At the PBEsol+D3(BJ) level, InGa2AlO6 (R3, no. 146) (remark: doubtful: it includes the strain energy of another functional's geometry) shows an E_form of -2.16 eV/atom.
At the HSE06+D3(BJ)-ATM level, SnSi4C5 (R3m, no. 160) shows a theoretical lowest direct bandgap of 2.955 eV.
At the GGA-PBEsol level, AgLiSb2F12 (R-3m, no. 166) (under an applied pressure of 5 GPa) shows a length of lattice vector a of 5.393 angstrom, a c of 29.50 angstrom, a volumetric mass density of 3.931 g/cm^3 and an average distance from each atom to its closest neighbor of 1.918 angstrom.
According to PBE+D3(BJ), Mo2SSe3 (P-3m1) has a length of lattice vector a of 3.244 angstrom, a c of 25.14 angstrom, a volumetric mass density of 6.678 g/cm^3, an average distance from each atom to its closest neighbor of 2.486 angstrom, a shortest Mo–neighbor distance in the first coordination shell of 2.412 angstrom and a longest center-to-vertex distance in the Mo coordination polyhedron of 2.529 angstrom.
In the lab, unstrained H2CdO2 (P-3m1) shows a highest zone-centre phonon of 3607 cm⁻¹ (powder, infrared absorption). According to r2SCAN+D4, hexagonal H2CdO2 (biaxial ε∥ = -2.4%, (0001) plane) (remark: without LO-TO splitting) has a highest Γ-point phonon frequency of 3783 cm^-1.
According to MS2, Mo6AgS8 (R-3) (remark: doubtful: it includes the strain energy of another functional's geometry) has an E_form of -0.65 eV/atom.
At the r²SCAN level, TiNbC2 (P4/mmm, no. 123) shows a theoretical energy band gap of 0.00 eV.
At the CHGNet 0.3.0 (machine-learned potential) level, K2CoNiF6 (P4/mmm) shows an average volume per atom of 13.7 Å3/atom.
According to GGA-PBEsol, Pt3CoGeSi3 (Pm, no. 6) (biaxial ε∥ = -0.5%, (001) plane) has an average volume per atom of 14.2 Å3/atom.
According to r²SCAN, NiCu7 (C2/m, no. 12) (+2.4% equibiaxial strain in (001), other strain components zero) has an electronic DOS in a window of about ±0.2 eV centered on the Fermi energy of 0.364 states/eV per atom.
According to GGA-PBE, α-MnTe (P63/mmc, no. 194) (-3% [0001] uniaxial strain) has an average transverse strain of 0.931 %.
According to GGA-PBE, HfZrSi2O8 (P-4m2) has an E_form of -2.59 eV/atom.
According to GGA-PBEsol, wurtzite GaAs (P63mc) has a lowest ω_opt(Γ) (< 0 if imaginary) of 53.76 cm^-1.
At the HSE06@PBE level, LiIO3 (P63) shows a theoretical lowest direct bandgap of 4.956 eV.
At the GGA-PBE level, HfSiC2 (P3m1, no. 156) (biaxial ε∥ = -0.5%, (11-20) plane) shows an average volume per atom of 13.2 Å3/atom.
According to optB88-vdW, Sn2SSe3 (P3m1, no. 156) has an E_form of -0.12 eV/atom.